Simulation summary

Experiment gives Ga2AlN3 (alloy, P63mc) a band gap of 4.09 eV (film, photoluminescence peak).
Task: estimate the HSE06@PBE result for Ga2AlN3 [#119].
Answer: calculated band gap 3.8 eV

Task: estimate the LAK result for ordered Ge0.25Si0.75 [#115] ([110]–[001] shear strain: +1.5%).
Answer: calculated band gap 0.9 eV

Q: What does DFT (PBEsol) give for tungsten diarsenide [#12]?
A: The calculated band gap is 0.0 eV.

When Si0.5Ge0.5 (alloy, amorphous) is measured, the optical gap is 1.43 eV (film, hydrogenated a-Si,Ge:H, about 50 at.% Ge, magnetron sputtered, Tauc plot).
Q: What does DFT (PBEsol) give for ordered Si0.5Ge0.5 [#51] (biaxial ε∥ = -0.5%, (001) plane)?
A: The calculated band gap is 0.2 eV.

Experiment gives unstrained LiF (NaCl structure, Fm-3m) a band gap of 13.6 eV.
Task: estimate the HSE06@PBE result for lithium fluoride [#225] (uniaxial [001] strain of +3%).
Answer: calculated band gap 11.2 eV

Task: estimate the AM05 result for 2H-germanium carbide (+2% equibiaxial strain in (0001), other strain components zero).
Answer: calculated band gap 2.1 eV

Task: estimate the DFT (PBEsol) result for GaBAs2 [#115] (biaxial ε∥ = -2.4%, (001) plane).
Answer: calculated band gap 0.0 eV

Experiment gives GaSb (F-43m) a band gap of 0.81 eV (zincblende, 4 K).
Q: What does DFT (PBE) give for zinc-blende gallium antimonide [#216] (remark: doubtful: the gap is so narrow that the bands may be crossed or inverted)?
A: The calculated band gap is 0.1 eV.

Task: estimate the HSEsol result for indium disilicate [#12].
Answer: calculated band gap 4.6 eV

In the lab, unstrained ZnTe (F-43m) shows a band gap of 2.26 eV (298 K).
Q: What does HSE06@PBE give for zinc-blende ZnTe (+1.6% equibiaxial strain in (001), other strain components zero)?
A: The calculated band gap is 2.0 eV.

In experiments on unstrained MgO (NaCl type, Fm-3m), the band gap is 8.0 eV.
Q: What does GW (G0W0@PBE) give for rock-salt magnesia (+2.4% equibiaxial strain in (001), other strain components zero)?
A: The calculated band gap is 6.6 eV.

Experiment gives TiAl (phase not stated) a band gap of 0 eV (metallic, no gap).
Task: estimate the DFT (PBE) result for γ-titanium aluminide [#123].
Answer: calculated band gap 0.0 eV

As measured, LiZnP (F-43m) has a band gap of 2.04 eV (direct).
Q: What does HSE06@PBE give for half-Heusler lithium zinc phosphide?
A: The calculated band gap is 1.9 eV.

Task: estimate the GLLB-SC result for CdPbSe2 [#115].
Answer: calculated band gap 1.6 eV

Q: What does HSE03 give for NiAs-type nickel(II) telluride [#194]?
A: The calculated band gap is 0.0 eV.

Task: estimate the HSEsol result for half-Heusler ZrCoSb [#216].
Answer: calculated band gap 1.6 eV

Task: estimate the HSE06 hybrid DFT result for ordered Sn0.5Ge0.5Se2 [#82].
Answer: calculated band gap 2.0 eV

Q: What does DFT-LDA give for ZrSi2N3 [#164]?
A: The calculated band gap is 0.0 eV.

Task: estimate the HSE06@PBE result for ZrSiC2 [R3m].
Answer: calculated band gap 1.8 eV

Q: What does PBE0 give for KZnSb [#187] (biaxial ε∥ = +3%, (0001) plane)?
A: The calculated band gap is 1.6 eV.

Q: What does DFT (PBE) give for SnGeO4 [I-4m2] (-1.5% biaxial strain in the (100) plane)?
A: The calculated band gap is 1.4 eV.

Experiment gives unstrained CdAs2 (I4122) a band gap of 1.0 eV (298 K).
Q: What does PBE+D3 give for cadmium diarsenide [#98] (biaxial ε∥ = -2.4%, (001) plane)?
A: The calculated band gap is 0.0 eV.

Q: What does DFT (PBE) give for Ni2AgIn [Fm-3m]?
A: The calculated band gap is 0.0 eV.

As measured, Na (Im-3m) has a band gap of 0 eV (bcc, a metal, no gap).
Task: estimate the DFT (PBEsol) result for sodium [#229] (I-43d symmetry prior to optimization).
Answer: calculated band gap 0.0 eV